Calculated properties

When Ag2Cu2Al5In3 (space group Fmm2) is calculated with PBEsol, the average DOS within approximately ±0.4 eV of the Fermi level is 0.311 states/eV per atom, the highest Γ-point phonon frequency of the simulation cell is 276.6 cm^-1 and the AgCuIn₄–AgCuAl₄ mixing energy (P4/mmm endmembers as reference) is 48.67 meV/atom.
When tetragonal HfPd₂Si₂ (space group I4/mmm, tetragonal) is calculated with LDA, the enthalpy of formation is -0.77 eV/atom.
Experiment gives unstrained Pd (Fm-3m) a band gap of 0 eV (a metal, no gap). When Pd (space group Fm-3m) (+3.6% uniaxial strain along [110], other dimensions held) is calculated with LDA (VWN), the calculated band gap is 0.00 eV.
When solid hydrogen peroxide (HO) is calculated with LDA (remark: without LO-TO splitting), the top zone-centre optical mode is 2745 cm^-1.
We ran r2SCAN on orthorhombic Sr₂Al₃ (space group Fdd2, orthorhombic) (on the lattice of Ca2Al3) and found that its average distance from each atom to its closest neighbor is 2.845 Å and its average distance from the Sr site to its 15 nearest neighbors is 3.507 Å.
We ran PBEsol on monoclinic AlGa₂BSb₃As (space group Pm, monoclinic) and found that its bulk modulus B is 63 GPa.
We ran PET-OMat-S (machine-learned potential) on trigonal Pb₃SnS₂Te₂ (space group P3m1, trigonal) (at 6 GPa) and found that its mean atomic volume is 27.4 Å³ per atom.
When tetragonal AgCuAl₂Se₄ (space group I4̄2m, tetragonal) is calculated with r2SCAN, the calculated band gap is 1.09 eV.
When trigonal MgCd₂O₃ (space group P3m1, trigonal) is calculated with MS-B86bl, the mean atomic volume is 15.3 Å³ per atom.
When ZnSnO3 (R-3) is measured, the optical gap is 3.7 eV (at an unstated temperature, by optical absorption). We ran evGW@r2SCAN on ilmenite ZnSnO₃ and found that its calculated band gap is 4.04 eV.
Experiment gives MoTe2 (2H, P63/mmc) a band gap of 0.86 eV (300 K, near-infrared transmission in diamond anvil cell). We ran HSE06 on 1T-MoTe₂ and found that its calculated band gap is 0.00 eV.
When tetragonal SrHfCoAs₂ (space group I4̄m2, tetragonal) is calculated with HSE06, the lowest zone-center optical phonon frequency (negative if imaginary) is -554.1 cm^-1.
When rhombohedral SnSi₆C₇ (space group R3m, rhombohedral) is calculated with r2SCAN, the mean atomic volume is 11.1 Å³ per atom.
We ran r2SCAN+SOC on orthorhombic AgPdIn₂Bi₂ (space group F222, orthorhombic) and found that its average DOS within approximately ±0.2 eV of the Fermi level is 0.413 states/eV per atom.
When orthorhombic Cu₂ZnSiSe₂Te₂ (space group Fmm2, orthorhombic) is calculated with PBEsol, the bulk modulus B is 65 GPa.
We ran PBEsol on FeIr2Rh (space group I-4m2) and found that its isotropic aggregate V_P is 5.495 km s⁻¹, its transverse wave speed c_T in a polycrystalline solid is 3.178 km s⁻¹ and its Debye temperature derived from elastic moduli is 443.8 K.